Calculated properties

At the PBE0 level, rock-salt MgO shows a calculated band gap of 7.3 eV. Experimentally, it has a band gap of 7.8 eV (magnesia).
According to HSE06+D3, CdCl2-type CoCl2 (R-3m) (remark: D3 may have made this false) has a calculated band gap of 4.2 eV. Experimentally, it has an optical gap of 3.35 eV (single crystal, charge-transfer absorption edge).
At the HSE06 with spin-orbit coupling level, corundum (Al₂O₃) (r2SCAN-optimized structure) shows a calculated band gap of 8.1 eV. Experimentally, Al2O3 (R-3c) has a band gap of 9.0 eV (sapphire, 300 K).
According to HSE06, alpha-ClIn (P2₁3, No. 198) (geometry: r2SCAN-rVV10) has a calculated band gap of 2.6 eV.
At the G0W0 from HSE06 level, Ag₂KS₃Sb (P1̄, No. 2) (r2SCAN-optimized structure) shows a calculated band gap of 3.0 eV.
According to mBJ, alpha-MoO₃ (Pnma, No. 62) (geometry: r2SCAN-rVV10) has a calculated band gap of 2.6 eV. In experiments on MoO3 (Pnma), the band gap is 3.1 eV (n-type).
At the HSEsol level, antifluorite Mg₂Sn (Fm3̄m, No. 225) shows a calculated band gap of 0.2 eV. Experimentally, Mg2Sn (Fm-3m) has a band gap of 0.36 eV (indirect).
At the HSE06 level, Ag₅CsTe₃ (P4₂/mnm, No. 136) shows a calculated band gap of 0.7 eV.
According to LC-ωPBE, AuCl₄Rb (C2/c, No. 15) (geometry: r2SCAN-rVV10) has a calculated band gap of 8.5 eV. Experiment gives it an optical gap of 2.37 eV (layered ABX4 type, monoclinic, powder absorption spectroscopy).
At the HSE06 level, stannite Cu₂GeSe₄Zn (I4̄2m, No. 121) shows a calculated band gap of 0.9 eV. As measured, Cu2GeSe4Zn (tetragonal) has a band gap of 1.63 eV.
According to revPBE+D3, AgBiP₂Se₆ (R3̄, No. 148) has a calculated band gap of 1.2 eV. In the lab, AgBiP2Se6 (R-3) shows a band gap of 1.6 eV (an indirect gap, at 20 K, by optical transmission, on a thin flake).
According to optB88-vdW, colquiriite-type AlF₆LiSr has a calculated band gap of 7.5 eV. As measured, AlF6LiSr (P-31c) has an optical gap of 10.4 eV (optical absorption edge).